DFT results

## NaNCO in R3m, no. 160, (112̄0) surface, 3.5 Å film
HSE06@PBE results
ionization energy: 7.58 eV

## GeSb2SeTe3 in R3m, sheet, 1 layer
MACE-MPA-0 (machine-learned potential) results
remark: doubtful: it includes the strain energy of another functional's geometry
formation energy: -0.17 eV/atom

## Si-I, neutral Si self-interstitial, 54-atom cell, from the pure elements
SCC-DFTB (tight binding) results
formation energy: 6.71 eV

## Hf5VC2N4 in Cm
HSE results
largest spin moment on one atom: 1.702 μB

## HfGeSi₂N₄O₂ in P1, no. 1
PBE0@PBE results
calculated band gap: 5.76 eV

## Li4Mg2SiGeO8 in Pm
DFT-LDA results
remark: doubtful: it includes the strain energy of another functional's geometry
formation energy: -2.64 eV/atom

## Ca₂Au₂Pb in P4/mbm, no. 127
r²SCAN results
remark: doubtful
density of states within about 0.2 eV of the Fermi level: 0.362 states/eV per atom

## B2 FeAl, neutral Al vacancy, 32-atom cell, Fe-rich
PET-OMat-S (machine-learned potential) results
formation energy: 1.63 eV

## W₂Se₃Te in Pmc2₁, no. 26, atomically thin sheet, 1 layer
PBE+D3(BJ) results
remark: doubtful
electron affinity: 3.68 eV

## Li₄Rh₂HgSi in R3m, no. 160, Ga on the Si site, 1 in 4
PET-MAD-S 1.6 (machine-learned potential) results
substitution energy: 0.31 eV

## CsYHgSe₃ in Cmcm, no. 63
PBE0@PBE results
calculated band gap: 2.97 eV
experiment: band gap = 2.54 eV (single crystal, (001) face, single-crystal optical absorption)

## hexagonal MoP, (112̄0) surface, 9.6 Å film
GGA-PBEsol results
mean distance to the nearest neighbour: 2.407 Å
distance between the film's outermost nuclei: 8.296 Å
shortest distance between two atoms: 2.360 Å